As measured, CuInSe2 (I-42d) has a volume of 24.24 Å³/atom (diffraction).
Q: What does MACE-MPA-0 (machine-learned potential) give for chalcopyrite CuInSe2 (I-42d)?
A: The volume is 25 Å³/atom.

Task: estimate the PET-MAD-S 1.6 (machine-learned potential) result for TiMoN2 (No. 12) (-0.8% biaxial strain parallel to (100)).
Answer: volume 10 Å³/atom

As measured, ZnTe (F-43m) has a volume of 28.22 Å³/atom (diffraction).
Q: What does PBE+D3 give for ZnTe?
A: The volume is 29 Å³/atom.

Task: estimate the DFT-PBEsol result for Bi2RuFeO6 (R3) (+2% biaxial strain in the (0001) plane).
Answer: lattice constant a 5.730 Å, lattice constant c 12.85 Å, density 9.146 g/cm³, mean distance to the nearest neighbour 2.089 Å, shortest distance from Ru to its first shell of neighbours 2.033 Å and longest distance from Ru to its first shell of neighbours 2.035 Å

Task: estimate the HSE06@PBE result for a 2D form of ZrNCl.
Answer: electron affinity 4.2 eV

When Sb2O5 (C2/c) at ambient pressure is measured, the volume is 11.37 Å³/atom (diffraction).
Q: What does DFT-PBEsol give for Sb2O5 (P21/c) (at 5 GPa)?
A: The volume is 11 Å³/atom.

Q: What does DFT-PBE give for PrOCl (No. 129) (-3% biaxial strain parallel to (001))?
A: The density of states within about 0.2 eV of the Fermi level is 3.627 states/eV per atom, the spin polarisation near the Fermi level is 100 % and the largest spin moment on one atom is 1.942 μB.

Task: estimate the PBE0@PBE result for Cd2HgF6 (No. 164).
Answer: calculated band gap 4.7 eV

Task: estimate the DFT-PBEsol result for ZrO2 (Pca21) (-1% biaxial strain in the (001) plane) (remark: doubtful).
Answer: mean electron effective mass 1.20 m_e

Task: estimate the SevenNet-0 (machine-learned potential) result for Ta9Co2S6 (No. 189) (+1.5% biaxial strain parallel to (0001)).
Answer: volume 18 Å³/atom

Task: estimate the PBE+D3(BJ) result for 2H-ZnSe (-0.75% biaxial strain parallel to (0001)).
Answer: energy relative to the unstrained cell 1.056 meV/atom and mean in-plane stress, positive in tension -0.986 GPa

Task: estimate the DFT-PBEsol result for ScCdInO4 (No. 160) (-1% biaxial strain parallel to (11-20)) (remark: doubtful).
Answer: hole mass (harmonic mean over directions) 1.570 m_e

Task: estimate the DFT-PBE result for Sr2RuTaO6 (No. 123).
Answer: volume 13 Å³/atom

Experiment gives GeSb2Te4 (layered tetradymite-like, R-3m) a formation enthalpy of -79.14 kJ/mol (298 K, silver-saturated, extrapolated from 455-505 K, EMF of galvanic cells).
Q: What does DFT-PBEsol give for GeSb2Te4 (No. 119)?
A: The formation energy is 0.0 eV/atom.

Task: estimate the PET-MAD-S 1.6 (machine-learned potential) result for Li2ClI (No. 166) (-1.2% biaxial strain parallel to (10-10)).
Answer: energy relative to the unstrained cell 0.963 meV/atom and mean in-plane stress, positive in tension -0.595 GPa

Q: What does DFT-PBEsol give for Ca3ZrOsO7 (I4mm)?
A: The formation energy is -2.5 eV/atom.

Task: estimate the HSE03 result for NaLiNb2S6 (No. 146).
Answer: calculated smallest direct gap 1.519 eV

Task: estimate the DFT-PBEsol result for a 2D form of Nb2SSe3.
Answer: work function 5.7 eV

Q: What does DFT-PBEsol give for Pb2SiGe3 (No. 8)?
A: The volume is 28 Å³/atom.

Q: What does DFT (r2SCAN) give for C15 HfZn2?
A: The density of states within about 0.2 eV of the Fermi level is 1.082 states/eV per atom, the shear modulus (Hill average) is 68.58 GPa, the Young's modulus (Hill average) is 173.1 GPa, the elastic constant C11 is 210.5 GPa, the elastic constant C12 is 76.79 GPa and the elastic constant C44 is 69.77 GPa.

In the lab, SnO2 (P42/mnm) shows a band gap of 3.5 eV (approximate).
Q: What does revPBE give for SnO2 (P42/nmc)?
A: The calculated smallest direct gap is 0.766 eV.

Q: What does DFT (r2SCAN) give for a 2D form of WMoReS6 (uniaxial ΔL/L_0 = -2.4% along the in-plane direction orthogonal to a shortest lattice vector)?
A: The density of states within about 0.2 eV of the Fermi level is 0.552 states/eV per atom, the energy relative to the unstrained cell is 3.755 meV/atom and the uniaxial stress, positive in tension is -1.265 N/m.

In experiments on V (Im-3m), the shear modulus is 46.7 GPa (A2), the Young's modulus is 131 GPa (bcc, average modulus), the C11 is 228.7 GPa (bcc, 298 K) and the C12 is 119 GPa (bcc).
Q: What does DFT-PBE give for V (Im-3m)?
A: The density of states within about 0.2 eV of the Fermi level is 1.789 states/eV per atom, the mean Fermi velocity is 3.883 10⁵ m/s, the shear modulus (Hill average) is 41.34 GPa, the Young's modulus (Hill average) is 115.2 GPa, the elastic constant C11 is 263.8 GPa and the elastic constant C12 is 138.8 GPa.

Experimentally, unstrained PbTe (Fm-3m) has a volume of 33.61 Å³/atom (298 K, diffraction).
Task: estimate the optB88-vdW result for altaite (PbTe) (-2% uniaxial deformation along [001]).
Answer: volume 36 Å³/atom